Calculations on Ba2EuSbO6 (Fm-3m) with B3LYP (remark: in its own antiferromagnetic order) yield a net spin moment of 0.00 μB per atom.

With r2SCANh, we obtain for farringtonite Mg3(PO4)2 (P21/c) a calculated E_g^dir of 6.92 eV.

With r2SCAN+rVV10, we obtain for Ga2Sn2S5 (Pna21, orthorhombic) a crystal cohesive energy of 3.85 eV/atom.

With BEEF-vdW, we obtain for NaCaB5O6(OH)6·5H2O (P-1) a unit cell dimension a of 6.802 Å, a cell parameter along the b axis of 9.039 Å, a cell parameter along the c axis of 13.142 Å, an interaxial angle alpha of 104.97 °, an interaxial angle β of 90.34 ° and a unit cell angle ∠(a, b) of 109.88 °.

With PET-OMat (a learned potential that was trained on PBE), at its own relaxed structure and not DFT's, we obtain for Lu5Si3 (P63/mcm) a formation enthalpy of -0.70 eV/atom.

Calculations on portlandite (hydrated lime) with rev-vdW-DF2 yield a formation enthalpy of -1.98 eV/atom. Measurements on it find a formation enthalpy of -986.09 kJ/mol (portlandite, 298 K).

With B3LYP, we obtain for B2 LuIr (Pm-3m) an atomic volume of 19.4 Å^3/atom. In experiments on it, the volume is 18.50 Å³/atom (diffraction).

With CAM-B3LYP, we obtain for Ba2GaSe4 (P21/c, monoclinic) (geometry: r2SCAN-rVV10) a calculated E_g^dir of 4.68 eV. Experimentally, Ba2GaSe4 (P21/c) has a band gap of 1.63 eV (UV/vis/NIR diffuse reflectance).

Calculations on KBOC (K3B6O10Cl) (R3m, rhombohedral) (r²SCAN-relaxed geometry) with HSE06 with spin-orbit coupling yield a calculated E_g^dir of 6.91 eV.

With OFR2, we obtain for L12 CrPt3 (Pm-3m, cubic) a spin moment at the Cr site of 2.80 Bohr magnetons and a spin moment at the Pt site of 0.04 Bohr magnetons. As measured, it has an ordered moment of 2.22 μB (for Cr, 300 K, ordered alloy) and an ordered moment of 0.27 μB (Cu3Au (L1_2) type, for Pt, 298 K, antiparallel to Cr moment, neutron diffraction).

With PBE+D3, we obtain for Bi6Cu3S10I (Pnma, orthorhombic) a calculated E_g^dir of 0.61 eV.

Calculations on Cr23C6 (Fm-3m, cubic) with PBE+D3 yield a formation enthalpy of -0.10 eV/atom. In experiments on it, the formation enthalpy is -328.44 kJ/mol (298 K).

Calculations on CsPbI2Br (Pnma, orthorhombic) with r2SCAN+D4 yield an atomic volume of 45.2 Å^3/atom. Experimentally, CsPbI2Br (P21/m) has a volume of 48.16 Å³/atom (295 K, diffraction).

Calculations on rubidium iron molybdate (RbFeMo2O8) (P-3m1, trigonal) with optB88-vdW yield a spin moment at the Fe site of 3.77 Bohr magnetons. As measured, RbFeMo2O8 (P-3) has an ordered moment of 3.9 μB (for Fe, 2 K, neutron diffraction).

Calculations on 1T-chromium ditelluride (P-3m1, trigonal) with LAK yield an atomic volume of 29.1 Å^3/atom.

Calculations on sinoite (disilicon dinitride oxide) with BEEF-vdW yield a G (polycrystalline average) of 96.6 GPa, a polycrystalline elastic modulus E of 231 GPa, a ν_iso of 0.193, an elastic modulus C11 of 300 GPa, an elastic modulus C12 of 70.6 GPa and an elastic modulus C13 of 46.6 GPa. In experiments on it, the shear modulus is 92 GPa (ceramic, hot-pressed), the Young's modulus is 216.5 GPa (polycrystal, 100% dense, ultrasonic pulse-echo overlap and resonance) and the Poisson's ratio is 0.2 (ceramic, extrapolated to zero porosity, MgO additive, ultrasonic phase comparison).

Calculations on Bi2I4O13 (P212121, orthorhombic) with optB86b-vdW yield an atomic volume of 15.6 Å^3/atom. Experimentally, it has a volume of 15.62 Å³/atom (163 K, diffraction).

Calculations on NaInSe2 (R-3m, rhombohedral) with rVV10 yield a formation enthalpy of -0.80 eV/atom.

Calculations on zircon-type LuPO4 (I41/amd) with r2SCANh yield a G (polycrystalline average) of 76.8 GPa, a polycrystalline elastic modulus E of 199 GPa, a ν_iso of 0.298, an elastic modulus C11 of 308 GPa, an elastic modulus C12 of 33.3 GPa and an elastic modulus C13 of 108 GPa. When LuPO4 (I41/amd) is measured, the shear modulus is 73.3 GPa (Hill average of elastic constants measured by Brillouin scattering), the Young's modulus is 192.1 GPa (Hill average of elastic constants measured by Brillouin scattering), the Poisson's ratio is 0.31 (Hill average of elastic constants measured by Brillouin scattering), the C11 is 320 GPa (Brillouin scattering), the C12 is 36 GPa (Brillouin scattering) and the C13 is 115 GPa (Brillouin scattering).

Calculations on B2 caesium iodide with revPBE+D3 (remark: without LO-TO splitting) yield an ω_max(Γ) of 54 cm⁻¹. As measured, it has a highest zone-centre phonon of 63.7 cm⁻¹ (give or take 1.7).

With optB88-vdW, we obtain for C15b ZrNi5 a unit cell dimension a of 6.693 Å. As measured, it has a = 6.702 Å (C15b).

Calculations on bytízite (Cu3SbSe3) with HSE yield a calculated E_gap of 1.49 eV. Measurements on Cu3SbSe3 (Pnma) find a band gap of 0.95 eV (powder, 295 K, optical absorption edge).

Calculations on Hf3Ge2 (P4/mbm) with r2SCAN-L yield a formation enthalpy of -0.66 eV/atom.

Calculations on cyanospinel mercuric potassium cyanide with LDA yield a bulk elastic modulus of 21 GPa.

With revPBE+D3, we obtain for lillianite Pb3Bi2S6 a G (polycrystalline average) of 22.7 GPa, a polycrystalline elastic modulus E of 59.9 GPa, a ν_iso of 0.317, an elastic modulus C11 of 95.6 GPa, an elastic modulus C12 of 42.2 GPa and an elastic modulus C13 of 32.8 GPa.

With BEEF-vdW, we obtain for Bi12TiO20 (I23, cubic) a bulk elastic modulus of 48 GPa.

Calculations on Rb5Li6B11O22 (C2) (on the r2SCAN structure) with evGW0 yield a calculated E_g^dir of 8.29 eV.

With optB86b-vdW, we obtain for NbIr (P4/mmm, tetragonal) a bulk elastic modulus of 273 GPa. In experiments on it, the bulk modulus is 301 GPa (CuAu type).

With CAM-B3LYP, we obtain for layered perovskite distrontium titanate (r²SCAN-relaxed geometry) a calculated E_g^dir of 6.74 eV.

Calculations on cubic perovskite potassium trifluoronickelate with rev-vdW-DF2 yield an elastic modulus C33 of 157 GPa, an elastic modulus C44 of 35.2 GPa and an elastic modulus C66 of 35.2 GPa.

Calculations on Gd4GaSbS9 (Aea2, orthorhombic) with HSE yield an atomic volume of 22.6 Å^3/atom. Experiment gives Gd4GaSbS9 (Aea2) a volume of 22.16 Å³/atom (293 K, diffraction).

Calculations on K3B6O10Br (R3m, rhombohedral) with GGA-PBEsol yield a unit cell dimension a of 10.106 Å and a cell parameter along the c axis of 8.893 Å. As measured, it has a = 10.115, c = 8.859 Å (single crystal).